At the HSE06 level, CuScF4 (space group P-43m) (under 4 GPa pressure) shows a calculated smallest valence-to-conduction band gap at the same k-point of 2.800 eV.
According to GGA-PBEsol, Sc3InAlN5 (space group R3m) (under 2 GPa pressure) has a volume of 11 Å³/atom.
According to r²SCAN, Co4PtNi4 (space group I4/mmm) has a total magnetic moment per atom of 1.2 μB per atom.
At the PET-OMat-S (machine-learned potential) level, hexagonal NbSi2 shows a volume of 15 Å³/atom. In the lab, it shows a volume of 14.60 Å³/atom (diffraction).
According to r²SCAN, LaPo (space group Fm-3m) has a density of states within about 0.2 eV of the Fermi energy of 0.763 states/eV per atom and a mean carrier speed at the Fermi energy of 6.064 10⁵ m/s.
At the AM05 level, ZrCrSb (space group Pnma) shows a total magnetic moment per atom of 0.0 μB per atom.
At the MACE-MPA-0 (machine-learned potential) level, Sr2AuO2I (space group R-3m) (same cell size and shape as Ba2AuO2I) shows an elastic stiffness c44 of 3.98 GPa, a Poisson's ratio (Hill) of 0.310, a polycrystalline longitudinal elastic wave velocity vl of 2.543 km s⁻¹, a transverse wave speed cT in a polycrystalline solid of 1.334 km s⁻¹ and a Debye temperature from elastic constants of 143.1 K.
At the GGA-PBEsol level, Hf3Ti3CoSeS (space group P-6) shows an incompressibility of 156 GPa.
At the EAM (force field) level, TaTi5Pt2 (space group P-4m2) (same cell size and shape as TaTi5Fe2) shows a shear modulus (VRH average) of 39.00 GPa, a Young's modulus (Voigt–Reuss–Hill average) of 109.2 GPa, an elastic stiffness c11 of 320.8 GPa, an elastic stiffness c12 of 112.7 GPa, an elastic stiffness c13 of 110.0 GPa and an elastic stiffness c33 of 324.4 GPa.
At the r2SCAN-L level, ZrTaAg8 (space group Cmmm) shows a density of states within about 0.2 eV of the Fermi energy of 0.637 states/eV per atom.
At the SevenNet-l3i5 (machine-learned potential) level, Cd3Zn2Te5 (space group R3m) shows an elastic stiffness c44 of 12.36 GPa, a Poisson's ratio (Hill) of 0.329, a polycrystalline longitudinal elastic wave velocity vl of 3.206 km s⁻¹, a transverse wave speed cT in a polycrystalline solid of 1.617 km s⁻¹ and a Debye temperature from elastic constants of 167.3 K.
At the HSE06 level, TiIr (space group P4/mmm) ([001] axis strained uniaxially by -1.6%) shows a volume of 15 Å³/atom. In experiments on unstrained TiIr (P4/mmm), the volume is 15.21 Å³/atom (diffraction).
According to MACE-MPA-0 (machine-learned potential), Nb3WCo8Al4 (space group Pm-3m) has a shear modulus (VRH average) of 54.99 GPa, a Young's modulus (Voigt–Reuss–Hill average) of 152.1 GPa, an elastic stiffness c11 of 241.9 GPa, an elastic stiffness c12 of 204.5 GPa, an elastic stiffness c44 of 108.9 GPa and a Poisson's ratio (Hill) of 0.383.
At the mBEEF level, Mo2ZnO4 (space group Fd-3m) shows a density of states within about 0.4 eV of the Fermi energy of 0.497 states/eV per atom.
At the r2SCAN+rVV10 level, C5H3Br2N (space group Fmm2) shows a volume of 14 Å³/atom.
At the PET-OMat-S (machine-learned potential) level, BaSrBi4O12 (space group C2/m) (-1.6% biaxial strain in the (001) plane) shows a volume of 17 Å³/atom.
At the HSE06 level, Sc4Sb2PTe (space group P4/mmm) shows a lowest q = 0 optical phonon frequency ν_opt (minus sign if imaginary) of 51.84 cm⁻¹.
At the WC level, YSc2SnC (space group P4/mmm) shows a density of states within about 0.2 eV of the Fermi energy of 0.499 states/eV per atom.
At the AM05 level, SrCr7O12 (space group Im-3) shows a total magnetic moment per atom of 1.0 μB per atom.
At the vdW-DF3-opt2 level, MgAu5Zn2 (space group I4/mmm) shows a volume of 16 Å³/atom.
At the PET-OMat-S (machine-learned potential) level, hexagonal Gd2O3 ((11-20)-plane biaxial strain: -0.8%) shows an E(ε) − E(0) of 1.083 meV per atom and an average in-plane stress (σxx + σyy)/2 (tensile > 0) of -1.431 GPa.
According to HSE06, Cd4Sn3S7 (space group Imm2) (remark: doubtful: it includes the strain energy of another functional's geometry) has a formation energy of -0.5 eV atom⁻¹.
At the rev-vdW-DF2 level, Hf2TiSe6 (space group C2/m) (-1% uniaxial strain along [010]) shows a density of states within about 0.2 eV of the Fermi energy of 0.168 states/eV per atom, an E(ε) − E(0) of 0.827 meV per atom and a longitudinal stress in uniaxial tension (+) or compression (−) of -1.035 GPa.
At the MACE-MPA-0 (machine-learned potential) level, Tl2O6BrCl (space group R3m) shows a formation energy of -0.5 eV atom⁻¹.